Relaxed structures from a DFT study of Ag on Pb's site in PbZrO3 (Pbam)

They can include metastable forms and reference structures, such as a clean host or a free molecule. Learned potentials proposed many of the starting structures, and made any amorphous part.

A periodic cell (1 Ag, 48 O, 15 Pb and 16 Zr atoms, atomic moments summing to 0.9 μB), relaxed in r2SCAN with forces of up to 0.12 eV/Å left:
80
Lattice="-5.9157 0 8.2202 5.9157 0 8.2202 0 11.8259 0" pbc="T T T"
O -0.056 8.857 1.711
O 0.237 2.748 1.959
Zr -1.395 7.388 2.046
O -0.051 5.821 2.208
O -0.21 11.6 2.208
O -1.443 1.459 4.105
Ag 0.551 2.313 4.105
O 1.757 4.064 4.105
Pb -1.843 4.566 4.102
Pb 1.816 7.42 4.114
O -1.607 7.708 4.106
O 1.249 10.043 4.106
Pb -1.166 10.514 4.107
O -2.975 5.909 5.75
O 2.913 5.948 5.773
O 2.929 0.041 6.041
O -0.04 5.832 6.001
O -0.203 11.606 6.003
Zr 4.349 1.49 6.138
Zr 1.541 10.408 6.136
O -3.09 0.105 6.171
Zr -1.55 1.44 6.213
O 0.231 2.754 6.247
Zr 1.486 4.476 6.196
Zr -1.393 7.387 6.167
Zr -4.406 10.357 6.157
O -2.748 3.103 6.394
O 3.202 3.158 6.429
O -3.074 8.783 6.404
O 2.799 8.768 6.387
O -0.061 8.862 6.504
Pb -4.649 1.458 8.15
Pb -1.179 10.332 8.103
O -1.158 1.218 8.244
O 4.755 1.211 8.189
Pb -1.711 4.401 8.172
O -4.144 4.754 8.21
O 1.77 4.756 8.223
O -1.777 7.006 8.218
O 4.138 7.008 8.214
Pb -4.183 7.534 8.244
Pb 1.73 7.536 8.191
O -4.717 10.708 8.213
O 1.202 10.71 8.219
Pb 1.269 1.456 8.279
Pb 4.206 4.402 8.258
Pb 4.736 10.33 8.33
O 3.176 3.11 10.04
O -2.704 3.167 10.011
O -3.109 8.775 10.039
O 2.848 8.79 10.026
O -0.094 8.925 9.992
O 0.254 2.753 10.097
Zr 4.366 1.439 10.217
Zr -4.432 4.477 10.235
O 2.816 0.113 10.263
Zr -1.568 1.488 10.294
Zr 1.409 4.441 10.272
Zr -1.413 7.405 10.263
Zr -4.376 10.406 10.296
Zr 1.508 10.355 10.275
O -2.996 0.048 10.388
O -0.071 5.839 10.425
O 2.935 5.913 10.685
O -3.01 5.954 10.658
O -0.077 11.768 10.652
Pb 1.161 1.527 12.319
O -1.31 1.86 12.326
O 1.613 4.066 12.326
Pb -1.719 4.479 12.316
Pb 1.827 7.429 12.334
O -1.623 7.733 12.326
O 1.349 10.014 12.326
Pb -1.181 10.424 12.333
O -0.072 11.771 14.002
O -0.059 5.85 14.227
Zr 1.409 4.439 14.379
Zr -1.411 7.402 14.39
O 0.244 2.761 14.562
O -0.101 8.932 14.653

The host's own cell (PbZrO3), relaxed in HSE06 with the lattice held:
{"group": "Pbam", "cell": {"a": 5.916, "b": 11.826, "c": 8.22}, "sites": [["O", "4e", 0, 0, 0.2668], ["O", "4f", 0, 0.5, 0.2935], ["O", "4g", 0.2004, 0.6006, 0], ["O", "4h", 0.2231, 0.6534, 0.5], ["O", "8i", 0.0327, 0.2613, 0.2229], ["Pb", "4g", 0.1972, 0.3674, 0], ["Pb", "4h", 0.1879, 0.3742, 0.5], ["Zr", "8i", 0.2385, 0.1231, 0.2504]]}

The host's own cell (PbZrO3), relaxed in DD-RSH-CAM with the lattice held:
{"group": "Pbam", "cell": {"a": 5.916, "b": 11.826, "c": 8.22}, "sites": [["O", "4e", 0, 0, 0.2636], ["O", "4f", 0, 0.5, 0.2879], ["O", "4g", 0.2025, 0.6109, 0], ["O", "4h", 0.2205, 0.6513, 0.5], ["O", "8i", 0.0361, 0.2613, 0.2285], ["Pb", "4g", 0.1904, 0.3605, 0], ["Pb", "4h", 0.1819, 0.3693, 0.5], ["Zr", "8i", 0.2379, 0.121, 0.2506]]}
